DFT results

Calculations on K5H4F (R-3m) with DD-r²SCANH yield an E_onset (α = 10 μm⁻¹) of 6.567 eV, an optical reflectivity at a wavelength of 589 nm of 3.792 %, an optical constant n at 589 nm of 1.484, an extinction coefficient k at 589 nm of 0.000, an optical constant n at 193 nm of 1.937 and an extinction coefficient k at 193 nm of 0.011. Calculations on InPS3 (Immm) with revPBE0 yield an E_onset (α = 10 μm⁻¹) of 3.972 eV, an optical reflectivity at a wavelength of 589 nm of 17.64 %, an optical constant n at 589 nm of 2.449, an extinction coefficient k at 589 nm of 0.000, an optical constant n at 193 nm of 2.811 and an extinction coefficient k at 193 nm of 1.872. Calculations on Al2SiO5 (Pnnm) (at 4 GPa) with HSE06 yield an E_onset (α = 10 μm⁻¹) of 8.883 eV, an optical reflectivity at a wavelength of 589 nm of 5.088 %, an optical constant n at 589 nm of 1.583, an extinction coefficient k at 589 nm of 0.000, an optical constant n at 193 nm of 1.695 and an extinction coefficient k at 193 nm of 0.000. In the lab, Al2SiO5 (andalusite, Pnnm) at ambient pressure shows a refractive index of 1.638 (single crystal, at 589 nm, mean of principal indices). Calculations on Pb2Hg4SSe5 (P3m1) with TPSSh (remark: doubtful) yield an E_onset (α = 10 μm⁻¹) of 1.928 eV, an optical reflectivity at a wavelength of 589 nm of 30.02 %, an optical constant n at 589 nm of 3.258, an extinction coefficient k at 589 nm of 0.701, an optical constant n at 193 nm of 1.896 and an extinction coefficient k at 193 nm of 1.442. With r2SCAN, we obtain for 4H-zinc monosulfide (P6_3mc) (+1% biaxial strain in the (11-20) plane, other dimensions held) an E_onset (α = 10 μm⁻¹) of 4.093 eV, an optical reflectivity at a wavelength of 589 nm of 18.24 %, an optical constant n at 589 nm of 2.491, an extinction coefficient k at 589 nm of 0.000, an optical constant n at 193 nm of 2.904 and an extinction coefficient k at 193 nm of 1.967. In the lab, unstrained ZnS (phase not stated) shows a refractive index of 2.37 (mean index). With r2SCAN, we obtain for TaCrSr2O6 (P4/mbm) (remark: not the ground state) an E_onset (α = 10 μm⁻¹) of 3.289 eV, an optical reflectivity at a wavelength of 589 nm of 16.24 %, an optical constant n at 589 nm of 2.350, an extinction coefficient k at 589 nm of 0.011, an optical constant n at 193 nm of 1.899 and an extinction coefficient k at 193 nm of 1.465. With r²SCAN0, we obtain for tetragonal BIT (at 7.5 GPa) (remark: doubtful: the result may have an error that comes from the set-up or the analysis) an E_onset (α = 10 μm⁻¹) of 5.431 eV, an optical reflectivity at a wavelength of 589 nm of 17.38 %, an optical constant n at 589 nm of 2.430, an optical constant n at 193 nm of 3.694 and an extinction coefficient k at 193 nm of 1.204. Experiment gives Bi4Ti3O12 (phase not stated) at ambient pressure a refractive index of 2.59 (single crystal). Calculations on InCuCa2O3S (P4/nmm) with r2SCAN yield an E_onset (α = 10 μm⁻¹) of 3.159 eV, an optical reflectivity at a wavelength of 589 nm of 17.08 %, an optical constant n at 589 nm of 2.402, an extinction coefficient k at 589 nm of 0.113, an optical constant n at 193 nm of 2.527 and an extinction coefficient k at 193 nm of 1.250. Calculations on GaNaTe2 (P-4m2) with HSE06 yield an E_onset (α = 10 μm⁻¹) of 3.026 eV, an optical reflectivity at a wavelength of 589 nm of 20.48 %, an optical constant n at 589 nm of 2.640, an extinction coefficient k at 589 nm of 0.174, an optical constant n at 193 nm of 2.108 and an extinction coefficient k at 193 nm of 1.946. With mTASK, we obtain for chalcopyrite cadmium tin diarsenide (+1.5% biaxial strain in the (110) plane) an E_onset (α = 10 μm⁻¹) of 1.764 eV, an optical reflectivity at a wavelength of 589 nm of 36.59 %, an optical constant n at 589 nm of 3.768, an extinction coefficient k at 589 nm of 1.017, an optical constant n at 193 nm of 1.653 and an extinction coefficient k at 193 nm of 2.229. Experimentally, unstrained CdSnAs2 (I-42d) has a refractive index of 3.7 (experimental value quoted from a compilation). Calculations on CaAg2S2 (P-3m1) (at 10 GPa) with evGW@r²SCAN yield an E_onset (α = 10 μm⁻¹) of 3.932 eV, an optical reflectivity at a wavelength of 589 nm of 20.64 %, an optical constant n at 589 nm of 2.666, an extinction coefficient k at 589 nm of 0.001, an optical constant n at 193 nm of 2.653 and an extinction coefficient k at 193 nm of 1.669. With PBEsol, we obtain for Pb2HfMgO6 (F-43m) an E_onset (α = 10 μm⁻¹) of 3.210 eV, an optical reflectivity at a wavelength of 589 nm of 21.09 %, an optical constant n at 589 nm of 2.699, an extinction coefficient k at 589 nm of 0.007, an optical constant n at 193 nm of 1.947 and an extinction coefficient k at 193 nm of 1.261. Calculations on InScB2N4 (P3m1) (on the lattice of InAlB2N4) with HSE06 yield an E_onset (α = 10 μm⁻¹) of 4.217 eV, an optical reflectivity at a wavelength of 589 nm of 17.45 %, an optical constant n at 589 nm of 2.435, an extinction coefficient k at 589 nm of 0.000, an optical constant n at 193 nm of 2.429 and an extinction coefficient k at 193 nm of 0.878. Calculations on PbTe (P63/mmc) (-1% uniaxial strain along [0001]) with HSE06 yield an E_onset (α = 10 μm⁻¹) of 1.913 eV, an optical reflectivity at a wavelength of 589 nm of 51.90 %, an optical constant n at 589 nm of 5.937, an extinction coefficient k at 589 nm of 1.118, an optical constant n at 193 nm of 0.826 and an extinction coefficient k at 193 nm of 2.216. In experiments on unstrained PbTe (rock salt, Fm-3m), the refractive index is 5.7 (300 K). With evGW0@r²SCAN, we obtain for BiScO4 (Cmmm) (-0.5% biaxial strain in the (010) plane) an E_onset (α = 10 μm⁻¹) of 3.591 eV, an optical reflectivity at a wavelength of 589 nm of 14.27 %, an optical constant n at 589 nm of 2.214, an extinction coefficient k at 589 nm of 0.000, an optical constant n at 193 nm of 2.184 and an extinction coefficient k at 193 nm of 0.490. With DD-r²SCANH, we obtain for Al3B3N3SbP2 (P31m) (-0.75% biaxial strain in the (0001) plane) an E_onset (α = 10 μm⁻¹) of 3.408 eV, an optical reflectivity at a wavelength of 589 nm of 23.65 %, an optical constant n at 589 nm of 2.891, an extinction coefficient k at 589 nm of 0.069, an optical constant n at 193 nm of 2.515 and an extinction coefficient k at 193 nm of 1.703. With LAK, we obtain for SrPbSn2O6 (I-42m) an E_onset (α = 10 μm⁻¹) of 4.315 eV, an optical reflectivity at a wavelength of 589 nm of 13.46 %, an optical constant n at 589 nm of 2.159, an extinction coefficient k at 589 nm of 0.000, an optical constant n at 193 nm of 2.108 and an extinction coefficient k at 193 nm of 1.002. With PBEsol, we obtain for Ruddlesden-Popper dibarium stannate an E_onset (α = 10 μm⁻¹) of 4.018 eV, an optical reflectivity at a wavelength of 589 nm of 14.30 %, an optical constant n at 589 nm of 2.216, an extinction coefficient k at 589 nm of 0.000, an optical constant n at 193 nm of 2.320 and an extinction coefficient k at 193 nm of 1.065. With r²SCAN+rVV10, we obtain for 2H-tungsten(IV) selenide (P6_3/mmc) (+1.12% shear strain between [1-100] and [11-20]) an E_onset (α = 10 μm⁻¹) of 1.813 eV, an optical reflectivity at a wavelength of 589 nm of 38.53 %, an optical constant n at 589 nm of 4.220, an extinction coefficient k at 589 nm of 0.462, an optical constant n at 193 nm of 1.818 and an extinction coefficient k at 193 nm of 2.397. Experiment gives unstrained WSe2 (P63/mmc) a refractive index of 4.5 (at 589 nm, only one index listed). Calculations on Sn3MgPb2S6 (C2/m) with HSE06 yield an E_onset (α = 10 μm⁻¹) of 1.679 eV, an optical reflectivity at a wavelength of 589 nm of 45.88 %, an optical constant n at 589 nm of 4.964, an extinction coefficient k at 589 nm of 1.057, an optical constant n at 193 nm of 1.113 and an extinction coefficient k at 193 nm of 1.970. With HSE06+D3, we obtain for C3H3BrO2 (Cmc2_1) (at 2 GPa) an E_onset (α = 10 μm⁻¹) of 4.025 eV, an optical reflectivity at a wavelength of 589 nm of 9.241 %, an optical constant n at 589 nm of 1.873, an extinction coefficient k at 589 nm of 0.000, an optical constant n at 193 nm of 2.093 and an extinction coefficient k at 193 nm of 0.213. With RS-DDH, we obtain for BaRbP (F-43m) (on the lattice of KBaP) an E_onset (α = 10 μm⁻¹) of 2.679 eV, an optical reflectivity at a wavelength of 589 nm of 22.96 %, an optical constant n at 589 nm of 2.839, an extinction coefficient k at 589 nm of 0.054, an optical constant n at 193 nm of 1.321 and an extinction coefficient k at 193 nm of 1.605. Calculations on Zn3BeHg2Mg2S8 (Pm) with HSE06 yield an E_onset (α = 10 μm⁻¹) of 3.671 eV, an optical reflectivity at a wavelength of 589 nm of 18.75 %, an optical constant n at 589 nm of 2.527, an extinction coefficient k at 589 nm of 0.025, an optical constant n at 193 nm of 2.669 and an extinction coefficient k at 193 nm of 1.178. With PBEsol, we obtain for indium orthoniobate (C2/c) an E_onset (α = 10 μm⁻¹) of 3.515 eV, an optical reflectivity at a wavelength of 589 nm of 19.30 %, an optical constant n at 589 nm of 2.567, an extinction coefficient k at 589 nm of 0.000, an optical constant n at 193 nm of 2.189 and an extinction coefficient k at 193 nm of 1.200.